Calculated properties

compound; symmetry; system; functional; remark; result; measured
spinel Y2CdS4; Fd-3m; at 1.5 GPa; r²SCAN+D3(BJ)-ATM; without LO-TO splitting; highest zone-center phonon frequency 351 cm⁻¹; -
tetragonal SrS2 (strontium disulfide); I4/mmm, No. 139; -; HSE; -; theoretical band gap 2.63 eV; SrS2 (C2/c): band gap 2.47 eV (nanostructure, diffuse reflectance)